| formula | space group | case | method | result | lab value |
|---|---|---|---|---|---|
| rock-salt YN | Fm-3m | - | HSE06 | calculated Eg 1.12 eV | band gap 1.5 eV |
| LaYCr2O6 | R3 | - | HSE03 | calculated smallest direct gap 4.163 eV; largest atomic spin magnetic moment 2.807 Bohr magnetons | - |
| Lu2ScInN4 | I-4m2 | - | r²SCAN | crystal density 9.169 g/cm^3; average nearest-neighbor distance 2.304 Å; unit-cell edge length a 4.686 Å; c 9.331 Å; average distance from the Lu site to its 6 nearest neighbors 2.344 Å | - |
| BaCrO2 | P4/mmm | -2% biaxial strain in the (001) plane | PBE | mean atomic volume 15.3 A^3/atom | - |
| B2 NiAl | Pm-3m | at 4 GPa | MACE-MPA-0 (machine-learned potential) | mean atomic volume 11.7 A^3/atom | NiAl (Pm-3m) at ambient pressure: volume 11.96 Å³/atom (diffraction) |
| CdHgZn2Se4 | P3m1 | on the lattice of CdHgZn2S4 | PBEsol | hole effective mass (harmonic mean over directions) 0.160 mₑ | - |
| BeCl2 | P-3m1 | +1.6% uniaxial strain along [1-100], other dimensions held | r²SCAN+rVV10 | calculated Eg 6.42 eV | - |
| K3B2Nb3O12 | P31m | +1.6% biaxial strain in the (0001) plane | PBE0@PBE | calculated smallest direct gap 4.745 eV | - |
| MnZnO2 | P3m1 | -1.5% biaxial strain in the (0001) plane | rigid-ion Morse (force field) | ΔE vs. the undeformed cell 2.463 meV/atom; average in-plane stress (tensile positive) -2.144 GPa | - |
| Al6P4SbAs | Pm | - | GFN1-xTB (tight binding) | mean atomic volume 21.9 A^3/atom | - |
| Mg3CdZn2O6 | Cm | +1% biaxial strain in the (001) plane | PBEsol | ΔE vs. the undeformed cell 0.996 meV/atom; average in-plane stress (tensile positive) 1.306 GPa | - |
| ordered Mo0.5W0.5Se2 | P-3m1 | +2.4% uniaxial strain along [11-20] | PBE+D3(BJ) | mean transverse strain ε_trans -0.436 % | - |
| Ta2MoCo9 | R-3m | - | PET-OMat-S (machine-learned potential) | elastic stiffness constant C44 104.1 GPa; VRH Poisson's ratio 0.277; speed of sound (longitudinal, polycrystalline) 5.729 km s⁻¹; polycrystalline shear wave velocity 3.183 km s⁻¹; Debye temperature ΘD from the average sound velocity 463.2 K | - |
| AgSO3 | P21/m | - | PBE+D3(BJ) | electron effective mass m* 0.90 mₑ | - |
| ordered Hf0.25Ti0.75 | P4/mmm | +6.75% shear strain between [110] and [001] | PET-OMAD-S (machine-learned potential) | ΔE vs. the undeformed cell 11.72 meV/atom; shearing stress 3.147 GPa | - |
| FeCo2Pt | Cm | -0.75% uniaxial strain along [001] | SevenNet-l3i5 (machine-learned potential) | mean atomic volume 12.3 A^3/atom | - |
| Y2Hf2O7 pyrochlore | - | +2% uniaxial strain along [001], other dimensions held | PBE | ΔE vs. the undeformed cell 4.747 meV/atom; σ (uniaxial, tension positive) 5.945 GPa | - |
| cubic CdS | F-43m | -1.5% biaxial strain in the (001) plane | PBE | mean atomic volume 25.8 A^3/atom | unstrained CdS (F-43m): volume 24.81 Å³/atom (diffraction) |
| CsBrF | I4/mmm | - | PBEsol | electron effective mass m* 1.30 mₑ | - |
| Sr2NiCoO6 | P4/mmm | -3.6% biaxial strain in the (100) plane, other dimensions held | PBEsol | magnetic moment 0.33 μ_B/atom | - |
| HfZrO4 | P-4m2 | -1.5% biaxial strain in the (001) plane, other dimensions held | HSE06@PBE | calculated smallest direct gap 6.457 eV | - |
| In2Ga3Al3N8 | Pm | Pm order with 53% unlike pairs | PBEsol | calculated Eg 1.07 eV | - |
| Co4NiGe | P-6m2 | - | MS2 | magnetic moment 1.10 μ_B/atom | - |
| ordered CdSe0.5Te0.5 | R3m | +2% biaxial strain in the (0001) plane | PBE | ΔE vs. the undeformed cell 5.568 meV/atom; average in-plane stress (tensile positive) 1.329 GPa | - |
| Ge4P2BrCl | - | sheet, +6% uniaxial strain in its plane, at right angles to a shortest lattice vector, other dimensions held | PET-OMAD-S (machine-learned potential) | ΔE vs. the undeformed cell 7.247 meV/atom; 2D uniaxial stress σ (positive in tension) 1.763 N/m | - |
| cubic TiO2 | Fm-3m | - | PBE | mean atomic volume 9.4 A^3/atom | TiO2 (P42/mnm): volume 10.38 Å³/atom (diffraction) |
| CaCdCl4 | C2/m | - | LDA | calculated smallest direct gap 3.501 eV | - |
| MgZnSn2O6 | R3 | - | MACE-MPA-0 (machine-learned potential) | polycrystalline shear modulus in the Voigt-Reuss-Hill approximation 57.76 GPa; Young's modulus (Voigt–Reuss–Hill average) 153.2 GPa; elastic stiffness constant C11 269.3 GPa; elastic stiffness constant C12 125.2 GPa; elastic stiffness constant C13 84.20 GPa; elastic stiffness constant C33 215.9 GPa | - |
| TiS | P-6m2 | +1% uniaxial strain along [0001] | PET-OMAD-S (machine-learned potential) | ΔE vs. the undeformed cell 1.372 meV/atom; σ (uniaxial, tension positive) 2.944 GPa | - |
| Ca4SnBi | P4mm | - | PBE | ΔHf -0.63 eV per atom | - |
| In2Ga2SSe3 | - | sheet, -0.75% biaxial strain in its plane | PBE | calculated Eg 1.94 eV | - |
| SnPtS3Se | P3m1 | +0.8% biaxial strain in the (0001) plane | PBE+D3(BJ) | lattice strain perpendicular to the (0001) planes -0.860 % | - |